Simulation summary

* LiBe$_{4}$AlN$_{4}$ in P2/c, No. 13: DFT-HSE06 theoretical band gap E$_{g}$ 5.46 eV
* Ta$_{2}$MoBC in Cmcm, No. 63: DFT-r2SCAN theoretical band gap E$_{g}$ 0.00 eV
* TlCdF3 in Amm2: DFT-HSE06 theoretical band gap E$_{g}$ 5.26 eV
* Ba3Zr2S7 in Cmcm, start: r²SCAN: GW (G0W0 from r2SCAN) theoretical band gap E$_{g}$ 1.94 eV [measured: Ba3Zr2S7 (P42/mnm): band gap = 1.28 eV (single crystal, 295 K, photoluminescence peak)]
* Li2CrO4 in Ccce, no spin: r2SCAN+rVV10 theoretical band gap E$_{g}$ 2.41 eV
* CaBiO2Cl in Cmcm: G0W0 with spin-orbit coupling theoretical band gap E$_{g}$ 5.12 eV
* LiCu3TiS4 in P-43m: r2SCAN+rVV10 theoretical band gap E$_{g}$ 1.71 eV [measured: band gap = 2.23 eV (powder, diffuse reflectance)]
* SrNbMo2Te3 in Pm: DFT-r2SCAN theoretical band gap E$_{g}$ 0.00 eV
* Ca$_{2}$ScInS$_{4}$ in Cmmm, No. 65: DFT-HSE06 theoretical band gap E$_{g}$ 1.20 eV
* Cs2BiInCl6 in Fm-3m: DFT-HSE06 theoretical band gap E$_{g}$ 1.60 eV
* PtTe in P-3m1, No. 164: r2SCAN+rVV10 theoretical band gap E$_{g}$ 0.00 eV [measured: PtTe (R-3m): band gap = 0 eV (a metal, no gap)]
* GeSiF$_{8}$ in P-43m, No. 215: r2SCAN+D4 theoretical band gap E$_{g}$ 7.28 eV